Relaxed structures from a DFT study of Er on Zr's site in ZrO2 (P21/c)

They can include metastable forms and reference structures, such as a clean host or a free molecule. Learned potentials proposed many of the starting structures, and made any amorphous part.

A periodic cell (ErO48Zr23, charge +1), relaxed in r2SCAN with forces of up to 0.50 eV/Å left:
72
Lattice="6.0144 -5.2253 -5.2696 6.0144 5.2253 -5.2696 3.4302 0 10.5104" pbc="T T T"
O 8.492 0.852 -7.101
Zr 10.236 -0.198 -6.821
Zr 7.346 2.4 -6.381
O 9.039 -1.723 -6.085
O 10.976 1.238 -5.386
O 11.413 -1.276 -5.157
O 6.188 3.876 -5.239
O 6.247 -1.272 -5.137
O 8.124 1.677 -4.494
Zr 9.924 -2.351 -4.202
Zr 9.844 2.8 -4.173
Zr 6.914 0.23 -3.743
Zr 12.101 0.232 -3.75
O 8.592 -1.008 -3.442
O 10.517 1.327 -2.77
O 5.255 -3.847 -2.712
O 5.319 1.304 -2.741
O 5.827 -1.347 -2.519
O 10.988 -1.321 -2.54
O 5.743 3.828 -2.512
O 7.783 -4.182 -1.966
O 7.707 0.911 -1.879
O 12.882 0.937 -1.857
Zr 9.403 -0.223 -1.553
Zr 4.344 -0.266 -1.451
Zr 14.573 -0.224 -1.539
Zr 6.506 -2.866 -1.138
Zr 6.503 2.394 -1.138
O 2.44 0.843 -0.933
O 3.11 -1.799 -0.834
O 8.187 -1.669 -0.78
O 8.162 3.565 -0.802
O 10.064 1.281 -0.154
O 4.976 1.266 -0.129
O 5.417 -1.28 0.107
O 10.537 -1.26 0.088
O 2.374 1.414 0.454
O 7.303 -3.533 0.76
O 7.268 1.726 0.788
O 12.35 1.802 0.817
Zr 8.969 -2.37 1.061
Zr 8.953 2.833 1.075
Er 0.825 0.134 1.506
Zr 6.065 0.219 1.518
Zr 11.196 0.245 1.494
O 2.653 -0.993 1.847
O 7.759 -0.899 1.836
O 12.921 -0.849 1.762
O 7.806 4.352 1.838
O 9.826 -3.868 2.502
O 4.497 1.369 2.467
O 9.609 1.378 2.499
O 5.003 -1.338 2.728
O 10.069 -1.287 2.707
O 10.158 3.918 2.695
O 6.795 0.91 3.436
Zr 3.367 -0.217 3.648
Zr 8.494 -0.167 3.725
Zr 5.634 -2.823 4.127
Zr 10.646 -2.662 4.121
Zr 5.601 2.42 4.144
O 7.301 3.518 4.439
O 7.314 -1.655 4.508
O 9.162 -3.864 5.108
O 4.031 1.274 5.093
O 9.185 1.256 5.144
O 4.502 -1.272 5.303
O 6.33 1.734 6.125
Zr 8.067 2.809 6.343
Zr 8.059 -2.372 6.397
Zr 5.119 0.143 6.634
O 6.862 -0.764 7.199

A periodic cell (ErO48Zr23, charge +3), relaxed in HSE06 with forces of up to 0.28 eV/Å left:
72
Lattice="6.0144 -5.2253 -5.2696 6.0144 5.2253 -5.2696 3.4302 0 10.5104" pbc="T T T"
O 8.548 0.939 -7.09
Zr 10.21 -0.243 -6.804
Zr 7.341 2.422 -6.35
O 9.062 -1.708 -6.047
O 10.883 1.296 -5.347
O 6.114 3.86 -5.276
O 11.435 -1.252 -5.182
O 6.236 -1.28 -5.146
O 8.076 -3.391 -4.414
O 8.081 1.831 -4.36
Zr 9.943 -2.343 -4.169
Zr 9.906 2.652 -4.21
Er 6.524 -5.02 -3.916
Zr 12.128 0.189 -3.783
Zr 6.906 0.217 -3.732
O 8.63 -0.937 -3.475
O 10.528 1.251 -2.759
O 5.355 1.34 -2.742
O 5.334 -3.753 -2.633
O 10.991 -1.355 -2.555
O 5.802 -1.249 -2.527
O 5.766 3.849 -2.507
O 12.908 0.953 -1.985
O 7.696 0.862 -1.831
O 2.505 0.94 -1.75
Zr 14.536 -0.25 -1.624
Zr 9.407 -0.239 -1.558
Zr 4.224 -0.17 -1.493
Zr 6.381 -2.662 -1.083
Zr 6.53 2.395 -1.138
O 8.224 -1.843 -0.929
O 8.316 3.514 -0.861
O 2.978 -1.569 -0.566
O 10.109 1.249 -0.144
O 4.925 1.288 -0.1
O 5.413 -1.29 0.082
O 10.487 -1.294 0.094
O 7.306 -3.639 0.558
O 12.459 1.654 0.734
O 7.277 1.721 0.754
Zr 8.948 -2.424 1.046
Zr 9.003 2.783 1.087
Zr 11.204 0.213 1.506
Zr 6.106 0.255 1.514
O 7.738 -0.96 1.794
O 12.934 -0.882 1.819
O 7.787 4.277 1.793
O 2.458 -0.297 2.221
O 9.651 -3.866 2.453
O 4.515 1.317 2.526
O 9.642 1.336 2.488
O 4.9 -1.431 2.676
O 10.092 -1.319 2.715
O 10.116 3.878 2.723
O 1.947 0.509 3.137
O 6.825 0.889 3.39
Zr 8.533 -0.211 3.709
Zr 3.746 -0.309 3.942
Zr 10.721 -2.749 4.076
Zr 5.647 2.417 4.149
Zr 5.697 -2.922 4.152
O 7.291 -1.648 4.492
O 7.252 3.559 4.458
O 9.114 -3.865 4.989
O 9.243 1.239 5.125
O 4.125 1.245 5.182
O 4.651 -1.33 5.444
O 6.418 1.674 6.048
Zr 8.055 -2.324 6.346
Zr 8.07 2.78 6.343
Zr 5.214 0.23 6.858
O 6.858 -0.937 7.214
